First-principles data

formula  space group  method  result  lab value
Ca2 Pd3 Si5  No. 72  DFT (r2SCAN)  ΔH_f -0.68 eV/atom  -
Ga3 Rb1  No. 119  DFT (r2SCAN)  ΔH_f -0.22 eV/atom  -
FeO  P-1  r2SCAN+U  crystallographic density D_x 5.83 g/cm^3; energy relative to the most stable decomposition products 19 meV/atom  FeO (wustite, Fm-3m): density = 5.86 g/cm³
Cu1 In1 S1 Se1  No. 24  G0W0 from r2SCAN  smallest direct energy gap from single-shot GW with r²SCAN orbitals and eigenvalues 0.39 eV; minimum direct gap minus fundamental gap from G0W0 on top of r2SCAN 0.00 eV  Cu1 In1 S1 Se1 (alloy, I-42d): band gap = 1.2 eV
sodium cuprate(III) (NaCuO2)  No. 63  r2SCAN+U  ΔH_f -1.13 eV/atom  -
As1 Cr1 O5 Zn1  No. 15  r2SCAN+U  calculated minimum direct band gap 2.25 eV  -
(20-1) Bi2 Fe1 Ga1 O6 surface  No. 7  r2SCAN+U  surface formation energy 0.88 J m-2  -
Ni1 O6 Te1 Ti1  No. 102  r2SCAN+U  rigidity modulus 97 GPa; Young's modulus 251 GPa  -